Calculated properties

VW (P-3m1), 3 + 3 superlattice by PBEsol => resistivity times mean free path, ρλ (along c) 7.958 10⁻¹⁶ Ω m²
Sr2PbSnO (P4/mmm) by MACE-MPA-0 (machine-learned potential) (remark: doubtful: the cell and its end members may not have kept one structure) => energy of mixing from Sr3SnO and Pb3SnO in the Pm-3m structure -71.33 meV/atom
MgHg₃S₂Te₂ (R3m) by optB88-vdW (remark: without LO-TO splitting) => highest zone-center phonon 274 cm⁻¹
La₄Se₃O₄ (Amm2), -1.6% (010) biaxial strain by PBEsol (remark: doubtful: the k-mesh, or the interpolation on it, may be too coarse) => mean electronic relative permittivity 11.64
Cs₂SrMgBi₂ (P4̄m2) by HSE12 => lowest optical phonon at the zone centre (negative if imaginary) 39.20 cm⁻¹
Cu₂CdPbSe₂Te₂ (Fmm2), P = 2 GPa by PBEsol => volume 26.5 Å³ per atom
TaNbAg₃ (Cmcm) by PET-OMAD-S (machine-learned potential) => shear modulus (Hill average) 31.49 GPa, Young's modulus (Hill average) 88.12 GPa, Poisson's ratio (Hill average) 0.399, longitudinal speed of sound in a polycrystal 3.991 km/s, transverse speed of sound in a polycrystal 1.633 km/s, elastic Debye temperature 214.9 K
MgLu2O4 (Cmce), on the lattice of MgLa2O4 by HSE06 => calculated band gap 4.35 eV
In₄GaAsBi₄ (R3m) by PBEsol => density of states within about 0.2 eV of the Fermi level 0.121 states/eV per atom, shear modulus (Hill average) 15.81 GPa, Young's modulus (Hill average) 41.84 GPa, elastic constant C11 62.32 GPa, elastic constant C12 29.36 GPa, elastic constant C13 25.66 GPa
W₃TiCN₃ (P4mm) by PET-OMAD-S (machine-learned potential) => bulk modulus 284 GPa
GaBNSb (P3m1), +2.4% (0001) biaxial strain by PBEsol => calculated band gap 0.00 eV
trigonal lithium metaniobate, -1% (0001) biaxial strain by PET-OMat-S+D3(BJ) (machine-learned potential) => volume 10.6 Å³ per atom; vs measured: unstrained LiNbO3 (R3c): volume 10.62 Å³/atom (diffraction)
Fe₃GaSi₂ (P6/mmm), +1.6% (0001) biaxial strain by PBEsol => volume 13.4 Å³ per atom
LaZrPO₆ (P312) by PBEsol => elastic Debye temperature 487.3 K
SrPdZnAl2 (I4mm) by r²SCAN => density 5.106 g/cm³, mean distance to the nearest neighbour 2.697 Å, lattice constant a 4.278 Å, lattice constant c 11.14 Å, mean distance from the Pd site to its 5 nearest neighbours 2.552 Å
MgSc₂SnO₆ (R3) by r²SCAN (remark: without LO-TO splitting) => highest zone-center phonon 650 cm⁻¹
Mg₂AsP₇ (P1), +1% (001) biaxial strain by PET-MAD-S 1.6 (machine-learned potential) (remark: without LO-TO splitting) => highest zone-center phonon 453 cm⁻¹
Ti₅Cr (P1̄) by PBEsol => lowest optical phonon at the zone centre (negative if imaginary) 91.23 cm⁻¹
Ga₃AlBP₅ (Imm2) by PET-MAD-S 1.6 (machine-learned potential) => volume 18.4 Å³ per atom
NbAs (I41md), -2% biaxial strain in the (110) plane by CHGNet 0.3.0 (machine-learned potential) => lowest optical phonon at the zone centre (negative if imaginary) 86.41 cm⁻¹
BaNi2Ga2 (I4/mmm) by vdW-DF-cx (remark: doubtful: it relaxed to a cell whose proportions differ from the given one's by over 8%) => volume 18.4 Å³ per atom
L21 NbRu₂Al, +0.8% [001] uniaxial strain by r²SCAN (remark: without LO-TO splitting) => highest zone-center phonon 307 cm⁻¹
TaSi (P2₁3) by PBEsol => density of states within about 0.2 eV of the Fermi level 0.330 states/eV per atom
Zr3Sc3Ru2Pd4 (I4/mmm) by r²SCAN+SOC => density of states within about 0.4 eV of the Fermi level 0.634 states/eV per atom
Zr₂Au₂GaAl (P6̄m2) by r²SCAN => density 10.17 g/cm³, mean distance to the nearest neighbour 2.717 Å, lattice constant a 4.440 Å, lattice constant c 6.437 Å, mean distance from the Au site to its 11 nearest neighbours 2.935 Å
L12 VPd₃, +1.5% [111] uniaxial strain by HSE06 (remark: not the ground state) => density of states within about 0.2 eV of the Fermi level 0.704 states/eV per atom, spin polarisation near the Fermi level 34.63 %, largest spin moment on one atom 2.208 μB
calcium dioxide (CaO₂) (C2/c), under biaxial strain of -4.5% in the (001) plane, other dimensions fixed by evGW@r²SCAN => calculated smallest direct gap 7.565 eV
Be2ZnSe3 (Cc), +3.6% biaxial strain in the (001) plane by HSE06 => calculated smallest direct gap 3.513 eV
CsZnBiF₆ (P312), -0.5% (101̄0) biaxial strain by r²SCAN => lowest optical phonon at the zone centre (negative if imaginary) -58.37 cm⁻¹, mean electronic relative permittivity 2.214, long-wavelength refractive index (mean over directions) 1.488
GaAl₂P₂As (I4̄m2), +4.5% [110] uniaxial strain, lateral dimensions fixed by r²SCAN => energy relative to the unstrained cell 17.00 meV/atom, uniaxial stress, positive in tension 5.696 GPa
cadmium(II) selenide (CdSe) (P4₂/mnm), sheared by +2.4% between the [110] and [001] axes by PBEsol => calculated band gap 0.63 eV; vs measured: unstrained CdSe (hexagonal (α)): band gap 1.7 eV (direct)
InAl₂PAs₂ (P3m1) by TM => volume 23.4 Å³ per atom